First-principles data

Rb<sub>2</sub>PdSeS (C2/m) | SCAN+rVV10 (remark: doubtful) | harmonic mean of the directional hole effective masses 1.627 m0
intermetallic Ni<sub>4</sub>Ag (R-3m) | PET-OMat-S (machine-learned potential) | formation energy per atom 0.17 eV/atom
niobium silver carbide Nb<sub>2</sub>AgC (R-3m) | LAK | mean density of states in a window of roughly ±0.2 eV centred on E<sub>F</sub> 0.479 states/eV per atom | mean carrier speed at the Fermi energy 4.662 10⁵ m/s
Nb<sub>2</sub>SiSb<sub>3</sub> (P-4m2) | HSE (remark: doubtful: it includes the strain energy of another functional's geometry) | formation energy per atom -0.29 eV/atom
scandium yttrium aluminum nitride Sc<sub>2</sub>YAl<sub>2</sub>N<sub>5</sub> (R3m) | evGW@r2SCAN | calculated lowest direct bandgap 2.396 eV
ScAuO2 (P63/mmc) | MACE-MPA-0 (machine-learned potential) | formation energy per atom -2.32 eV/atom
tungsten niobium carbide WNb<sub>2</sub>C<sub>3</sub> (Cm) | HSE12 | calculated electronic band gap 0.00 eV
intermetallic Ta<sub>3</sub>Nb<sub>5</sub> (P4/mmm) | HSE12s+SOC | mean atomic volume 17.9 Å^3/atom
intermetallic AgNi<sub>3</sub>Al<sub>4</sub> (Cmmm) | HSE | θ<sub>D</sub>^el 460.3 K
intermetallic Mo<sub>2</sub>Ga (I4/mmm) | r²SCAN | intrinsic resistivity at 300 K 58.6 uOhm cm
Ga3P2Sb (P3m1) | r²SCAN (remark: without LO-TO splitting) | top zone-centre optical mode 366 cm⁻¹ [measured: Ga3P2Sb (alloy, F-43m): highest zone-centre phonon = 335 cm⁻¹ (film, Raman scattering)]
Ti3NiPd2Ge3 (Amm2), +4.5% uniaxial strain along [100], other dimensions held | r²SCAN | mean density of states in a window of roughly ±0.2 eV centred on E<sub>F</sub> 0.570 states/eV per atom | elastic strain energy 20.71 meV atom⁻¹ | uniaxial normal stress (compression negative) 9.519 GPa
indium gallium phosphide InGa<sub>4</sub>P<sub>5</sub> (R3m) | r²SCAN | m<sub>e</sub>* 0.21 m0
Eu<sub>2</sub>O<sub>2</sub>Se (P-3m1) | r²SCAN | mean density of states in a window of roughly ±0.2 eV centred on E<sub>F</sub> 0.858 states/eV per atom | degree of spin polarisation around E<sub>F</sub> 94.20 % | maximum local spin moment 6.150 μB
Ca4S3Se (Pm-3m) | HSE06+BSE | n(589 nm) with excitonic effects 2.425
Ba<sub>2</sub>ScAsS<sub>6</sub> (Fm-3m) | vdW-DF2 | formation energy per atom -1.58 eV/atom